Simulation summary

r²SCAN gives orthorhombic Ga₃As₂Sb (space group Imm2) a calculated minimum direct band gap of 0.533 eV.
PBEsol predicts that the (11-20) surface of NaLiCl2 (space group R-3m) (11.3 Å film) has a calculated minimum direct band gap of 4.756 eV.
r²SCAN predicts that the (001) face of orthorhombic PtNi₂ (space group Immm) (7.7 Å film) has a density of states N(E) averaged over approximately E_F ± 0.2 eV of 0.885 states/eV per atom, a spin polarization around the Fermi energy of -67.80 % and a largest local spin magnetic moment μ_spin of 0.987 μ_B.
PBEsol predicts that the (010) face of löllingite-type ruthenium diarsenide (9.3 Å film) has a mean distance to the closest neighbouring atom of 2.395 angstrom, a slab thickness between the outermost nuclei of 7.949 angstrom and a shortest nearest-neighbor distance of 2.307 angstrom.
PBE+D3 gives the (112̄0) face of trigonal Ga₂AlP₂Sb (space group P3m1) (4.0 Å film) (remark: doubtful: it includes the strain energy of another functional's geometry) a γ_surf of 0.65 J/m².
PBEsol predicts that Cd(Cu) in rhombohedral CuAlTe₂ (copper aluminium ditelluride) (space group R3̄m) (1 in 7) has a substitution energy of -0.40 eV.
HSE06@PBE gives orthorhombic MgSn₃O₄ (space group Pmm2) a calculated width of the largest electronic gap close to E_F of 0.855 eV and a calculated energy of the lowest unoccupied state relative to the highest occupied state of 0.855 eV.
PBE gives neutral Ge(Pb) (next to 2 Ge and 2 Pb) in tetragonal GePb₂ (space group I4̄m2) (30-atom cell) an average nearest-neighbor outward relaxation at the defect site of -0.224 angstrom and a largest atomic shift in the host crystal of 0.232 angstrom.
PBE gives Al(Zn) (site 4 of 4) in trigonal MgCuZn₄O₆ (space group P3m1) (25% Al) (remark: doubtful: the cells may differ in a second way, such as a distortion that only some of them made, so their differences needn't come from the stated change) a unit cell dimension a of 3.316 angstrom, a lattice constant c of 15.33 angstrom, an average nearest-neighbor distance at the 4-coordinate dopant site of 1.929 angstrom and a volumetric strain based on volume per atom of -1.552 %.
optB88-vdW gives monoclinic Hf₄Ti₃IrSi₈ (space group Pm) a density of states N(E) averaged over approximately E_F ± 0.4 eV of 0.452 states/eV per atom.
LDA predicts that a two-dimensional crystal of Sn₂PbGeSe₄ (remark: doubtful) has an EA of 3.56 eV.
PBEsol gives the (001) face of tetragonal HfSnSe₄ (space group I4₁/a) (6.9 Å film) a γ_surf of 0.47 J/m².
revPBE+D3(BJ) predicts that cubic CsKAgSbCl₆ (space group F4̄3m) has an E_f of -1.51 eV atom⁻¹.
PBEsol predicts that TiV2NbSi4 (space group Pmm2) has a density ρ of 5.235 g/cm^3, a mean distance to the closest neighbouring atom of 2.564 angstrom and a mean Nb–neighbor distance (12 nearest neighbors) of 2.754 angstrom.
HSE06@PBE gives neutral Ge(Hf) in orthorhombic HfGeO₄ (hafnium germanate) (space group Cmmm) (24-atom cell) a calculated width of the largest electronic gap close to E_F of 3.041 eV and a calculated energy of the lowest unoccupied state relative to the highest occupied state of 3.041 eV.
PBE+D3 predicts that the (010) face of orthorhombic Lu₂InAl₂As (space group Amm2) (4.2 Å film) has a vacuum work function of 3.67 eV.
PBE gives the (010) face of orthorhombic TaNb₂WO₈ (space group Cmm2) (7.0 Å film) a density of states N(E) averaged over approximately E_F ± 0.2 eV of 0.485 states/eV per atom.
r²SCAN predicts that Se(P) in trigonal In₄PAs₂Sb (space group P3m1) (1 in 4) (remark: doubtful) has a substitution energy of -0.10 eV.
HSEsol gives the (101̄0) face of wurtzite gallium(III) antimonide (space group P6₃mc) (14.9 Å film) an EA of 3.92 eV. In experiments on GaSb (zinc blende, F-43m), the electron affinity is 4.06 eV.
PBE predicts that the (010) surface of HfSnO4 (space group Cmmm) (3.4 Å film) (remark: doubtful: it includes the strain energy of another functional's geometry) has a γ_surf of 1.98 J/m².
optB88-vdW gives the (001) face of cubic zirconium(III) nitride (15.9 Å film) a density of states N(E) averaged over approximately E_F ± 0.2 eV of 0.345 states/eV per atom.
PBE+D3(BJ) predicts that a sheet of Hf4ZrSe10 (space group C2/m) (2 layers) has a calculated energy gap of 0.36 eV.
MACE-MPA-0 (machine-learned potential) gives neutral Vac(W) in hexagonal TaWTe₄ (space group P6̄m2) (24-atom cell, from the pure elements) (remark: doubtful: it includes the strain energy of another functional's geometry) a defect formation enthalpy ΔH_f of 1.22 eV.
PET-OMAD-S (machine-learned potential) gives ZnBi (space group Pbca) a volume per atom of 26.2 A^3/atom. Measurements on ZnBi (P63mc) find a volume of 33.44 Å³/atom (diffraction).
rSCAN predicts that Te(Sb) in rhombohedral elemental antimony (1 in 32) (remark: doubtful: it includes the strain energy of another functional's geometry) has a substitution energy of 0.40 eV.
PBEsol+D3(BJ) gives a two-dimensional crystal of hexagonal SnSSe (space group P6₃mc) (3 layers) (remark: doubtful) an EA of 5.93 eV.
PBEsol+D3(BJ) gives Pb(Ga) in monoclinic GaAl₃P₂As₂ (space group Pm) (1 in 4) (remark: doubtful: it includes the strain energy of another functional's geometry) a substitution energy of 1.73 eV.
PBE predicts that the (110) surface of zinc-blende InP (space group F-43m) (12.5 Å film) has an EA of 4.05 eV. Experimentally, the (110) surface of InP (F-43m) has an electron affinity of 4.4 eV ((110) face, derived from the photoelectric threshold).
revPBE predicts that the (100) face of tetragonal ordered AlP₀.₈As₀.₂ (space group I4̄) (17.6 Å film) (remark: doubtful: it includes the strain energy of another functional's geometry) has a γ_surf of 1.37 J/m².
r²SCAN predicts that the (001) face of orthorhombic RuNi₂Si₆ (space group Immm) (5.8 Å film) has a density of states N(E) averaged over approximately E_F ± 0.2 eV of 0.481 states/eV per atom.
r²SCAN gives a two-dimensional crystal of AlS (aluminium monosulfide) a valence band maximum below the vacuum level of 6.31 eV.
rSCAN gives the (110) face of GaP (gallium monophosphide) (7.7 Å film) a γ_surf of 0.89 J/m². When it is measured, the surface energy is 1.5 J/m² (single crystal, (110) face, indentation bend fracture).